Calculated properties

rock-salt zirconium nitride [Fm-3m, no. 225], compare: structure; DFT (PBEsol); volume in PBEsol: 11.79 Å³ per atom; formation energy in PBEsol: -1.933 eV per atom; vs experimental value: volume = 11.99 Å³/atom (diffraction), formation enthalpy = -87 kcal/mol (298 K)
AgPtMg2 [Fm-3m, no. 225], compare: mixture; DFT (PBEsol); volume in PBEsol: 16.38 Å³ per atom; formation energy in PBEsol: -0.550 eV per atom
AlZnSbTe [R3m, no. 160], compare: mixture; DFT (PBEsol); volume in PBEsol: 28.58 Å³ per atom; formation energy in PBEsol: -0.254 eV per atom